We ran r2SCAN on FeO (space group #225) and found that its mean atomic volume is 9.6 Å^3/atom. Experimentally, it has a volume of 10.12 Å³/atom (298 K, diffraction).

We ran r2SCAN+rVV10, corrected for spin-orbit coupling on orthorhombic K3S4Sb and found that its computed min. direct gap is 2.66 eV.